DFT results

4H-carborundum (#186), biaxial ε∥ = +0.75%, (0001) plane
functional: MEAM (force field)
volume: 10.5 Å³/atom
expt.: unstrained SiC (R3m): volume = 10.35 Å³/atom (diffraction)

hexagonal ordered W0.5Mo0.5S2 (#187), biaxial ε∥ = +1%, (0001) plane
functional: GFN1-xTB (tight binding)
remark: doubtful: it relaxed to a cell whose proportions differ from the given one's by over 8%
volume: 17.6 Å³/atom

trigonal tellurium, biaxial ε∥ = -1.5%, (0001) plane
functional: PBE+D3(BJ)
volume: 31.4 Å³/atom
expt.: unstrained Te (P3221): volume = 33.77 Å³/atom (diffraction)

wurtzite zinc(II) selenide (#186)
functional: GGA-PBEsol
volume: 22.5 Å³/atom
expt.: volume = 22.39 Å³/atom (diffraction)

rhombohedral barium iron titanium oxide BaFe2TiO6 (#146), uniaxially strained by -1% along [0001]
functional: r²SCAN
volume: 11.7 Å³/atom

orthorhombic Nb4CN3 (#44), uniaxially strained by +2.4% along [010]
functional: MACE-MPA-0 (machine-learned potential)
volume: 11.2 Å³/atom

tetragonal ordered Hf0.2Zr0.8N (#87)
functional: MACE-MPA-0 (machine-learned potential)
volume: 12.1 Å³/atom

rhombohedral zirconium niobium nitride ZrNb5N6 (#155), at a pressure of 6 GPa
functional: r²SCAN
volume: 10.9 Å³/atom

rhombohedral thallium indium sulfide TlInS3 (#160), biaxial ε∥ = -1%, (0001) plane
functional: PBE+D3(BJ)
volume: 22.3 Å³/atom

orthorhombic K-Eu-Pd-Ag compound KEuPd5Ag5 (#35)
functional: PET-OMat-S (machine-learned potential)
volume: 20.5 Å³/atom

monoclinic InSe (C2/m)
functional: DFT-LDA
volume: 24.5 Å³/atom

rhombohedral ordered HgTe0.5S0.5 (#166)
functional: PET-MAD-S 1.6 (machine-learned potential)
volume: 24.7 Å³/atom

trigonal tantalum niobium germanide Ta2NbGe3 (#164)
functional: PET-OMat-S (machine-learned potential)
volume: 18.3 Å³/atom

VFe3N (P4/mmm), -1.5% biaxial strain in the (110) plane
functional: DFT-LDA
remark: doubtful
volume: 9.7 Å³/atom

orthorhombic copper germanium selenide, biaxial ε∥ = +0.5%, (001) plane
functional: PET-OMat-S (machine-learned potential)
volume: 22.4 Å³/atom
expt.: unstrained Cu2GeSe3 (Cc): volume = 21.48 Å³/atom (293 K, diffraction)

rhombohedral Mn2Co4GeSb (#166), biaxial ε∥ = -3%, (0001) plane
functional: DFT-LDA
volume: 11.4 Å³/atom

rhombohedral zinc hafnium tin oxide Zn2HfSnO6 (#146)
functional: MACE-MPA-0 (machine-learned potential)
volume: 11.9 Å³/atom

monoclinic silver niobium oxide Ag2Nb4O11 (#12)
functional: SevenNet-0+D3(BJ) (machine-learned potential)
volume: 14.4 Å³/atom
expt.: Ag2Nb4O11 (Cc): volume = 12.12 Å³/atom (diffraction)

monoclinic ordered PdNiGe0.5Si1.5 (#6), biaxial ε∥ = -0.75%, (001) plane
functional: MACE-MPA-0 (machine-learned potential)
volume: 13.7 Å³/atom

monoclinic Ga2Al2N3As (#6)
functional: GGA-PBEsol
volume: 13.4 Å³/atom

FeAl2B6 (C2/m)
functional: MACE-MPA-0 (machine-learned potential)
volume: 8.1 Å³/atom

Sc4AlN5 (R-3m), -1.2% biaxial strain in the (0001) plane
functional: PET-MAD-S 1.6 (machine-learned potential)
volume: 10.4 Å³/atom

orthorhombic Ir-Rh compound IrRh (#47)
functional: GGA-PBE
volume: 14.3 Å³/atom

breithauptite (nickel monoantimonide), biaxial ε∥ = +1%, (0001) plane
functional: r²SCAN
volume: 17.3 Å³/atom
expt.: unstrained NiSb (P63/mmc): volume = 17.22 Å³/atom (diffraction)

trigonal In2Al4As4BiP (#156), at a pressure of 6 GPa
functional: GGA-PBEsol
volume: 23.3 Å³/atom

tetragonal Cu-Ni-Zn compound CuNi3Zn4 (#139), biaxial ε∥ = +1.6%, (001) plane
functional: PET-OMat-S (machine-learned potential)
volume: 12.3 Å³/atom

TaAs2 (I4/mmm)
functional: MACE-MPA-0 (machine-learned potential)
volume: 17.0 Å³/atom

BaPbZrHfO6 (P4mm), at 5 GPa
functional: r2SCAN+rVV10
volume: 14.0 Å³/atom

cubic vanadium cobalt germanide V4Co7Ge6 (#229)
functional: r²SCAN
remark: doubtful
volume: 12.7 Å³/atom

tetragonal Li2PbNAs (#123), biaxial ε∥ = -0.5%, (001) plane
functional: GGA-PBE
volume: 16.3 Å³/atom

Hf2NbN3 (P-3m1), +4.5% uniaxial strain along [0001]
functional: GGA-PBE
volume: 11.6 Å³/atom

δ-GaSe (P63mc)
functional: PBE+D3(BJ)
volume: 24.4 Å³/atom
expt.: volume = 24.41 Å³/atom (diffraction)